MnSb4Se7 (C2/m) | HISS (remark: not the ground state) | calculated maximum gap around the Fermi energy: 0.966 eV | calculated HOMO-LUMO energy gap ΔEHL: 0.966 eV | largest single-site spin moment (m_max): 4.643 μ_B
Lu2Si2O7 (P21/m), neutral O vacancy (site 5 of 5), 44-atom cell | HSE | calculated maximum gap around the Fermi energy: 4.795 eV | calculated HOMO-LUMO energy gap ΔEHL: 4.795 eV; vs experiment: undoped Lu2Si2O7 (C2/m): optical gap = 7.15 eV (10 K, exciton peak in synchrotron VUV luminescence excitation)
ordered Cd0.2Hg0.8S0.5Se0.5 (Cm), Cu replacing Hg (Cu_Hg) (site 8 of 8), 1/16 substitution | HSE | calculated maximum gap around the Fermi energy: 0.247 eV | calculated HOMO-LUMO energy gap ΔEHL: 0.000 eV
ordered Mg0.4Cd0.6S0.2Se0.8 (Imm2), As replacing Se (As_Se) (next to 1 Cd and 3 Mg), 1/12 substitution | GGA-PBEsol (remark: doubtful: it relaxed to a cell whose proportions differ from the given one's by over 8%) | calculated maximum gap around the Fermi energy: 0.929 eV | calculated HOMO-LUMO energy gap ΔEHL: 0.000 eV